First-principles data

We ran r2SCAN on Mg8CrPd40Sb7 (I4/mmm) and found that its computed bandgap energy is 0.00 eV.
We ran DD-r2SCANH with spin-orbit coupling on zinc blende ZnS and found that its computed bandgap energy is 4.00 eV. In experiments on ZnS (F-43m), the band gap is 3.7 eV (295 K, optical transmission).
We ran r2SCAN on ZnGaAlSe4 (I-4) and found that its computed bandgap energy is 2.55 eV.
We ran G0W0 with spin-orbit coupling on Sr2PoO (P4/nmm) and found that its computed bandgap energy is 2.75 eV.
We ran r2SCAN on Cd2Ti3O8 (C2/m) and found that its computed bandgap energy is 2.94 eV.
We ran r2SCAN+rVV10 on Cs2MgFe(CN)6 (Fm-3m) and found that its computed bandgap energy is 4.61 eV.
We ran r2SCAN+rVV10 on Y3BiS6 (P21/m) and found that its computed bandgap energy is 2.22 eV.
When ZnAlPSe (R3m) is calculated with HSE06, the computed bandgap energy is 2.91 eV.
We ran HSE06 on MgGa2SiN4 (Pmn21) and found that its computed bandgap energy is 4.44 eV.
When HfTeO5 (P21/c) is calculated with G0W0 with spin-orbit coupling, the computed bandgap energy is 4.73 eV.
We ran GW (G0W0@r2SCAN) on CdIn2SiN4 (I-42m) (start: r²SCAN) and found that its computed bandgap energy is 1.57 eV.
We ran HSE06 on C2O (Cmcm) and found that its computed bandgap energy is 3.03 eV.